Computed values

Q: What does PBEsol give for CaMg2Bi2 (space group P-3m1) (-3% uniaxial strain along [11-20])?
A: The atomic volume is 29 Å³ per atom.
In the lab, unstrained CaMg2Bi2 (P-3m1) shows a volume of 29.76 Å³/atom (diffraction).

Q: What does rigid-ion Morse (force field) give for ordered Si0.25Ge0.75O2 (space group No. 71) ((001) biaxial strain, ε = +1.5%)?
A: The atomic volume is 9 Å³ per atom.

Task: estimate the PET-OMAD-S (machine-learned potential) result for ordered PtSn0.5Si0.5 (space group No. 31) ((001) biaxial strain, ε = -2%).
Answer: atomic volume 17 Å³ per atom

Q: What does PBEsol give for ScBiO3 (space group No. 99) (pressure: 16 GPa)?
A: The atomic volume is 12 Å³ per atom.
In the lab, ScBiO3 (C2) at ambient pressure shows a volume of 13.73 Å³/atom (diffraction).

Q: What does PBE give for orthorhombic PtSi (space group Pnma)?
A: The atomic volume is 15 Å³ per atom.
As measured, it has a volume of 14.95 Å³/atom (diffraction).

Task: estimate the PBEsol result for MoZrHf2N4 (space group No. 156).
Answer: atomic volume 11 Å³ per atom

Task: estimate the PBEsol result for In4Co3Au (space group No. 156).
Answer: atomic volume 18 Å³ per atom

Task: estimate the PBEsol result for ZnCuO2 (space group No. 115) (pressure: 4 GPa).
Answer: atomic volume 11 Å³ per atom

Task: estimate the MACE-MPA-0 (machine-learned potential) result for NiAs-type BiNi ((11-20) biaxial strain, ε = +1.6%).
Answer: atomic volume 20 Å³ per atom

Q: What does PBE give for PbHgO3 (space group No. 155)?
A: The atomic volume is 15 Å³ per atom.

Q: What does PBEsol give for cubic ScN?
A: The atomic volume is 11 Å³ per atom.
Measurements on it find a volume of 11.39 Å³/atom (diffraction).

Task: estimate the PET-OMAD-S+D3(BJ) (machine-learned potential) result for LiNaSe (space group No. 216) ((001) biaxial strain, ε = -1.5%).
Answer: atomic volume 20 Å³ per atom

Q: What does MACE-MPA-0 (machine-learned potential) give for ordered In0.5Al1.5O3 (space group No. 6)?
A: The atomic volume is 11 Å³ per atom.

Q: What does rigid-ion Morse (force field) give for LiNbO3-type MgSiO3 ([1-100] axis strained uniaxially by -2.4%)?
A: The atomic volume is 9 Å³ per atom.
Measurements on unstrained MgSiO3 (Pbca) find a volume of 10.41 Å³/atom (diffraction).

Q: What does MACE-MPA-0 (machine-learned potential) give for PbGe2SiS5 (space group No. 8)?
A: The atomic volume is 23 Å³ per atom.

Task: estimate the PBE result for ordered Hf0.5Zr0.5N (space group No. 123).
Answer: atomic volume 12 Å³ per atom

Task: estimate the PBE result for CrMoN2 (space group P-3m1) (+0.5% biaxial strain in the (10-10) plane) (remark: doubtful).
Answer: atomic volume 9 Å³ per atom

Task: estimate the AM05 result for TaMo3 (space group Pm-3n).
Answer: atomic volume 16 Å³ per atom

Q: What does PET-MAD-S 1.6 (machine-learned potential) give for Sr3SiS (space group No. 156) (pressure: 2 GPa)?
A: The atomic volume is 31 Å³ per atom.

Q: What does r2SCAN give for CrWO6 (space group No. 65)?
A: The atomic volume is 14 Å³ per atom.

Task: estimate the PBE result for SnAl3Co2 (space group No. 227).
Answer: atomic volume 15 Å³ per atom

Q: What does PBEsol give for V2ZrMoSi4 (space group No. 25)?
A: The atomic volume is 14 Å³ per atom.

Task: estimate the LAK result for Ti2PbSrO6 (space group No. 123).
Answer: atomic volume 12 Å³ per atom

Task: estimate the PBEsol result for Sn2CuAg (space group No. 58).
Answer: atomic volume 20 Å³ per atom

Q: What does PBE give for CsCl-type ZrCu ((111) biaxial strain, ε = -1.5%)?
A: The atomic volume is 17 Å³ per atom.

Q: What does PBEsol give for Sb (space group Pm-3m)?
A: The atomic volume is 29 Å³ per atom.
As measured, it has a volume of 31.55 Å³/atom (diffraction).

Task: estimate the PET-OMAD-S (machine-learned potential) result for ordered HgS0.25Se0.25Te0.5 (space group No. 6) (pressure: 1.5 GPa).
Answer: atomic volume 29 Å³ per atom

Q: What does r²SCAN+rVV10 give for PbGe3 (space group No. 187)?
A: The atomic volume is 27 Å³ per atom.

Task: estimate the PBEsol result for layered TiLiO2.
Answer: atomic volume 9 Å³ per atom

Task: estimate the r2SCAN result for ordered Mg0.75Cd0.25O (space group No. 221) ((111) biaxial strain, ε = -1%).
Answer: atomic volume 10 Å³ per atom

Task: estimate the PBE result for YbCs3F6 (space group No. 225).
Answer: atomic volume 25 Å³ per atom

Task: estimate the LDA result for MgSn3O4 (space group No. 99).
Answer: atomic volume 17 Å³ per atom